Calculated properties

BaMnAsF [P4/nmm, no. 129] / DFT (r2SCAN) / highest magnetic moment on any atom 4.02 μB / saturation magnetic polarisation Js 0.00 T / energetic preference for ferromagnetism over the lowest-lying alternative ordering -422 meV per magnetic atom [measured: ordered moment = 3.65 μB (tetragonal ZrCuSiAs-type, for Mn, 4 K, neutron powder diffraction)]
Nb2Be3 [Fdd2, no. 43] / DFT (r2SCAN) / density 5.79 g cm⁻³ / energy relative to competing phases 28 meV/atom / crystal binding energy relative to isolated atoms 5.04 eV/atom / electronic density of states at the Fermi level N(EF) 0.57 per eV per atom
P2TeO7 [P21/c, no. 14] / r2SCAN+rVV10 / cell volume per atom 13.5 Å^3/atom
TlLaSe2 [P63/mmc, no. 194] / r2SCAN+rVV10 / effective mass of electrons 1.34 m₀
Nb2W3C3N2 [Amm2] / DFT (LDA) / inverse absorption coefficient α⁻¹ at 30.4 nm from time-dependent density functional theory 7.5 nm / inverse absorption coefficient α⁻¹ at 58.4 nm from time-dependent density functional theory 5.2 nm / TDDFT reflectance at 30.4 nm 3.47 % / TDDFT reflectance at 58.4 nm 32.2 %
CdCN2 [R-3m] / G0W0 with spin-orbit coupling / calculated electronic band gap 4.21 eV
L10 TaIr / DFT (r2SCAN) / density 19.58 g cm⁻³ / energy relative to competing phases -3 meV/atom / crystal binding energy relative to isolated atoms 8.19 eV/atom / electronic density of states at the Fermi level N(EF) 0.68 per eV per atom
BaPdPb [P213] / r2SCAN with spin-orbit coupling / r2SCAN mean spin splitting at EF 94 meV